First-principles data

| Compound | Symmetry | System | Functional | Atomic volume [Å^3/atom] | observed |
|---|---|---|---|---|---|
| MgTe (magnesium telluride) | No. 216 | P = 3 GPa | DFT-PBE | 32.0 | MgTe (P63mc) at ambient pressure: volume 33.00 Å³/atom (diffraction) |
| Eu3Ir3Sb4 (europium iridium antimonide) | No. 220 | - | PBE+U | 25.1 | - |
| VCr2N3 (vanadium chromium nitride) | No. 187 | - | DFT (LDA) | 7.8 | - |
| Cs2AuAgCl6 (cesium gold silver chloride) | No. 225 | - | PET-OMat-S (machine-learned potential) | 28.3 | volume 28.53 Å³/atom (diffraction) |
| Sc8Se3Te | P3m1 | - | r2SCAN+D3(BJ) | 23.1 | - |
| MgAl2TiO6 (magnesium aluminum titanium oxide) | No. 123 | - | DFT-PBEsol | 9.3 | - |
| TaWC2 (tantalum tungsten carbide) | No. 166 | biaxially strained by -1.5% in the (10-10) plane | PET-MAD-S 1.6 (machine-learned potential) | 10.5 | - |
| 4H-SiC | No. 186 | biaxially strained by +1.5% in the (0001) plane | vdW-DF-C09 | 10.9 | unstrained SiC (R3m): volume 10.36 Å³/atom (diffraction) |
| Cs2AgGaCl6 (cesium silver gallium chloride) | No. 123 | - | DFT-PBEsol | 26.5 | - |
| ordered NiSi0.25Ge0.75 | No. 6 | uniaxial [010] strain of +2% | DFT-PBE | 13.5 | - |
| ordered SnS0.25Se0.75 | No. 6 | - | vdW-DF2 | 33.3 | - |
| NaLi2F3 (sodium lithium fluoride) | No. 71 | P = 6 GPa | DFT-PBE | 9.3 | - |
| Bi2Sb2Se3Te3 | R3m | - | PBE+D3(BJ) | 29.8 | - |
| LiPtAgGa intermetallic | No. 216 | - | MACE-MPA-0 (machine-learned potential) | 15.5 | - |
| NbW3TiN5 (niobium tungsten titanium nitride) | No. 156 | - | MACE-MPA-0 (machine-learned potential) | 10.0 | - |
| wurtzite HgS | - | - | PET-OMAD-S (machine-learned potential) | 25.3 | HgS (F-43m): volume 25.05 Å³/atom (diffraction) |
| BaSrTi2O6 (barium strontium titanium oxide) | No. 44 | biaxially strained by +0.75% in the (001) plane | DFT-PBEsol | 12.4 | - |
| Na3Ag2Cl5 | C2/m | - | PET-OMat-S (machine-learned potential) | 22.7 | - |
| rock-salt InSb | Fm-3m | - | DFT-PBEsol | 27.5 | InSb (F-43m): volume 33.98 Å³/atom (diffraction) |
| ordered Mg0.25Zn0.75O | No. 121 | - | rigid-ion Morse (force field) | 11.8 | - |
| enargite Cu3AsS4 | - | biaxially strained by +1.6% in the (001) plane | PET-MAD-S 1.6 (machine-learned potential) | 18.6 | unstrained Cu3AsS4 (Pmn21): volume 18.46 Å³/atom (diffraction) |
| zincblende Si0.5Ge0.5 | No. 216 | - | DFT (LDA) | 20.9 | - |
| TaNb2WC2 (tantalum niobium tungsten carbide) | No. 156 | biaxially strained by -2% in the (0001) plane | DFT-PBE | 13.3 | - |
| NaNbO3 (sodium niobium oxide) | No. 161 | - | PET-OMAD-S (machine-learned potential) | 12.0 | volume 11.93 Å³/atom (84 K, diffraction) |
| AlBAs2 | No. 115 | - | DFT-PBE | 18.8 | - |
| CuPt-ordered InSb0.5As0.5 | - | - | DFT-PBE | 33.5 | - |
| PdAu | Pm-3m | - | DFT-PBEsol | 15.8 | - |
| Li6ZnS4 (lithium zinc sulfide) | No. 186 | - | DFT-r2SCAN | 16.0 | - |
| ordered Hf0.5Ti0.5C | No. 123 | - | DFT-r2SCAN | 11.4 | - |
| ordered AlP0.5As0.5 | No. 160 | biaxially strained by -1.5% in the (0001) plane | GFN1-xTB (tight binding) | 21.0 | - |
| PdAuSn8 intermetallic | No. 21 | biaxially strained by -0.75% in the (001) plane | DFT-PBEsol | 23.8 | - |
| rock-salt YS | Fm-3m | - | DFT (LDA) | 19.8 | volume 20.65 Å³/atom (diffraction) |